Computed values

* PtRh2Zr3 (P4/mmm): GGA-PBEsol (remark: doubtful) density of states within about 0.2 eV of the Fermi energy 1.046 states/eV per atom
* CuMnO2 (P-1): r²SCAN V/N 11.5 A^3/atom; vs expt.: CuMnO2 (C2/m): volume = 11.38 Å³/atom (diffraction)
* RhSrO6Br (P312): GGA-PBEsol (remark: doubtful) electron band mass 1.94 mₑ
* lithium niobate-type ZnGeO3, under an applied pressure of 1.5 GPa: HSE relative volume variation -0.656 %
* CuP2VS6 (P2/c): r²SCAN+D3(BJ) (remark: not the ground state) magnetic moment 0.20 μ_B/atom
* MgHg3S2Se2 (Fmm2): PET-OMat-S (machine-learned potential) incompressibility 46 GPa
* Ti3ZrBi2P2 (P-3m1), P3m1 order with 4% unlike pairs: HSE (remark: doubtful: it includes the strain energy of another functional's geometry) energy difference ΔE with respect to the P3m1 arrangement having 27% dissimilar-atom pairs 3.092 meV atom⁻¹
* L12 YAl3 (Pm-3m): r²SCAN density 3.700 g cm⁻³, mean nearest-neighbour distance 2.998 Å, cell parameter a 4.240 Å, avg. NN distance at the Al site (12 neighbors) 2.998 Å; vs expt.: YAl3 (hexagonal, high-temperature): density = 3.6 g/cm³